DFT results

We ran PBE on L12 Au$_{3}$Ni (Pm$\bar{3}$m) and found that its volume is 16.2 Å³ per atom.

When Pr$_{2}$NiTiO$_{6}$ (Fm$\bar{3}$m) (at 12 GPa) is calculated with MACE-MPA-0 (machine-learned potential), the volume is 11.4 Å³ per atom.

We ran rigid-ion Morse (force field) on SrAl2SnO6 (Imm2) (at 3 GPa) and found that its volume is 10.4 Å³ per atom.

We ran rVV10 on SnHgSeTe (Pm) (-1.6% biaxial strain in the (100) plane) and found that its volume is 29.0 Å³ per atom.

We ran PBE+D3 on Zn$_{4}$SeTe$_{3}$ (P$\bar{4}$m2) and found that its volume is 27.2 Å³ per atom.

We ran PBEsol on Co$_{4}$GeSi$_{3}$ (R3) (-1% biaxial strain in the (0001) plane) and found that its volume is 10.8 Å³ per atom.

We ran PET-OMat-S (machine-learned potential) on ScNbC$_{2}$ (R$\bar{3}$m) (-2% biaxial strain in the (11-20) plane) and found that its volume is 11.5 Å³ per atom.

We ran LDA on C15 ZrZn$_{2}$ (at 5 GPa) and found that its volume is 14.9 Å³ per atom. In experiments on ZrZn2 (Fd-3m) at ambient pressure, the volume is 16.86 Å³/atom (diffraction).

When In$_{3}$P$_{2}$Sb (P3m1) is calculated with PBE+D3, the volume is 28.7 Å³ per atom.

When cubic MoC (Fm$\bar{3}$m) is calculated with AM05, the volume is 10.1 Å³ per atom.

We ran GFN1-xTB (tight binding) on Mo3VS8 (Imm2) (+0.5% uniaxial strain along [001]) (remark: doubtful: it relaxed to a cell whose proportions differ from the given one's by over 8%) and found that its volume is 17.2 Å³ per atom.

We ran PBE on PbZn5SeTe5 (P3m1) and found that its volume is 31.0 Å³ per atom.

We ran PET-OMAD-S (machine-learned potential) on B$_{3}$P$_{2}$N (Cmc2$_{1}$) and found that its volume is 9.4 Å³ per atom.

When Sr2ZrSnO6 (Pmm2) is calculated with MACE-MPA-0 (machine-learned potential), the volume is 14.3 Å³ per atom.

We ran PBE on fcc Ir (Fm-3m) and found that its volume is 14.4 Å³ per atom. When Ir (Fm-3m) is measured, the volume is 14.15 Å³/atom (diffraction).

When BaSrHfTiO6 (F-43m) is calculated with MACE-MPA-0 (machine-learned potential), the volume is 13.6 Å³ per atom.

We ran r2SCAN on In3NP2 (P3m1) and found that its volume is 22.2 Å³ per atom.

We ran PET-OMat-S (machine-learned potential) on MnP-type FeP (Pnma) (-2% biaxial strain in the (001) plane) (remark: not the ground state) and found that its volume is 11.0 Å³ per atom. As measured, unstrained FeP (Pnma) has a volume of 11.80 Å³/atom (diffraction).

When PdNiGe$_{2}$ (Pmc2$_{1}$) (-2.25% uniaxial strain along [010]) is calculated with SevenNet-l3i5 (machine-learned potential), the volume is 15.0 Å³ per atom.

When Ta$_{2}$NbN$_{3}$ (P$\bar{6}$) is calculated with vdW-DF2, the volume is 12.3 Å³ per atom.

We ran PBE+D3(BJ) on In$_{2}$GaPAs$_{2}$ (Imm2) and found that its volume is 25.7 Å³ per atom.

We ran MEAM (force field) on Ni3Al4 (C2/m) (+2% uniaxial strain along [010]) (remark: doubtful: it relaxed to a cell whose proportions differ from the given one's by over 8%) and found that its volume is 14.1 Å³ per atom.

We ran PBEsol on Li$_{4}$SrN$_{2}$ (I4$_{1}$/amd) (-0.5% biaxial strain in the (001) plane) and found that its volume is 13.6 Å³ per atom.

We ran LAK on h-ScN (P6$_{3}$/mmc) and found that its volume is 13.8 Å³ per atom. Experiment gives ScN (Fm-3m) a volume of 10.94 Å³/atom (diffraction).